Experimentally, VO2 (P42/mnm) has a volume of 9.77 Å³/atom (diffraction). rutile VO2 [P4_2/mnm, No. 136] was studied in HSE12s, where its volume per atom equals 9.6 Å3/atom.

Within HISS, triclinic ZnInGaSe2STe [P1, No. 1] is found to have a volume per atom of 26.7 Å3/atom.

Within HISS, rhombohedral ZnCrF6 [R-3, No. 148] (+2.4% [0001] uniaxial strain) is found to have a volume per atom of 12.8 Å3/atom.

Experiment gives KF (Fm-3m) a volume of 19.11 Å³/atom (diffraction). Within PET-MAD-S 1.6 (machine-learned potential), B1 KF is found to have a volume per atom of 18.8 Å3/atom.

Within r2SCAN meta-GGA, orthorhombic Ba4HfSnO8 [Cmmm, No. 65] is found to have a volume per atom of 16.5 Å3/atom.

Within r2SCAN meta-GGA, cubic Tl4AsBi3 [P-43m, No. 215] is found to have a volume per atom of 38.4 Å3/atom.

hexagonal SrHgSn [P6_3mc, No. 186] was studied in DFT-LDA, where its volume per atom equals 27.0 Å3/atom.

trigonal Pb5Si7 [P3m1, No. 156] was studied in PET-OMAD-S (machine-learned potential) (remark: doubtful: it relaxed to a cell whose proportions differ from the given one's by over 8%), where its volume per atom equals 27.4 Å3/atom.